PBEsol run on tetragonal lithium aluminum disulfide (#122) finished: average high-frequency dielectric constant = 4.400, long-wavelength index of refraction (isotropic average) = 2.098, Δn (ne − no) = 0.039
HSE06 run on tetragonal ordered Rb0.5Na0.5MgP (#99) finished: calculated minimum direct band gap = 1.983 eV
r2SCAN run on triclinic ordered Y2Se2.5S0.5 (#2) finished: static dielectric constant κ = 16.9
r2SCAN run on rhombohedral manganese disulphide (#166) finished: largest on-site spin moment = 3.159 μ_B; vs measured: MnS2 (pyrite, Pa-3): ordered moment = 5 μB (for Mn)
PBEsol run on La2NiP2 (I4/mmm) finished: density of states N(E) averaged over approximately EF ± 0.2 eV = 0.291 states/eV per atom
PBEsol run on orthorhombic ordered Ba0.25Sr0.5Ca0.25Se (#65), under biaxial strain of -1.5% in the (010) plane finished: static dielectric constant κ = 11.9
WC run on monoclinic NaAsS2 (#6) finished: volume per atom = 21.9 Å3/atom; vs measured: NaAsS2 (P21/c): volume = 23.13 Å³/atom (diffraction)
WC run on tetragonal FeGa2Te4 (#111), -3.6% axial strain in the [001] direction (remark: not the ground state) finished: net spin moment = 0.56 μ_B/atom
SOGGA run on rhombohedral BeHg3Te3S (#160) finished: volume per atom = 28.2 Å3/atom
HSEsol run on trigonal Sn2GeSTe2 (#156), 4 GPa finished: calculated E_gap = 0.26 eV
LDA run on trigonal Ti3NbGa2N2 (#156) finished: density of states N(E) averaged over approximately EF ± 0.2 eV = 0.490 states/eV per atom
PBEsol run on monoclinic NaSbSe3 (#12) finished: average electron effective mass = 0.10 m₀